KMoO₆V (space group R3m) by HSE06 => theoretical minimum direct energy gap 3.35 eV
F₃N (space group P2₁3) by HSE06 => theoretical minimum direct energy gap 9.34 eV
FLu₃O₄ (space group C2/m) by HSE06 => theoretical minimum direct energy gap 5.76 eV
HgO₆SrTi₂ (space group P4₂mc) by r2SCANh => theoretical minimum direct energy gap 3.48 eV, theoretical fundamental gap including spin–orbit effects 3.31 eV, ρ_calc 6.87 g/cm^3, energy above the lowest-energy combination of other phases 36 meV per atom
GeSiTe₃ (space group C2) by HSE06 => theoretical minimum direct energy gap 1.85 eV, ρ_calc 4.43 g/cm^3
SrPbLa2Ga2O8 (space group P21) by HSE06 => theoretical minimum direct energy gap 4.91 eV, theoretical fundamental gap including spin–orbit effects 4.59 eV
Au₃GdO₆ (space group R3̄) by HSE06 => theoretical minimum direct energy gap 2.94 eV, theoretical fundamental gap including spin–orbit effects 2.80 eV
BaO₃Th (space group Pnma) by HSE06 => theoretical minimum direct energy gap 5.55 eV, ρ_calc 7.64 g/cm^3, energy above the lowest-energy combination of other phases 12 meV per atom [observed: BaO3Th (perovskite type): density 7.68 g/cm³ (X-ray cell volume)]
LiVO3 (space group R3c) by HSE06 => theoretical minimum direct energy gap 4.06 eV [observed: LiVO3 (C2/c): band gap 3.1 eV (powder, 295 K, diffuse reflectance)]
cubic O₂Sn (space group Pa3̄) by HSE06 => theoretical minimum direct energy gap 2.68 eV [observed: O2Sn (P42/mnm): band gap 3.6 eV (bulk)]
O₃RaZr (space group Pm3̄m) by HSE06 => theoretical minimum direct energy gap 4.84 eV
MnN₂Sc (space group C2/m) by r2SCAN => theoretical minimum direct energy gap 0.54 eV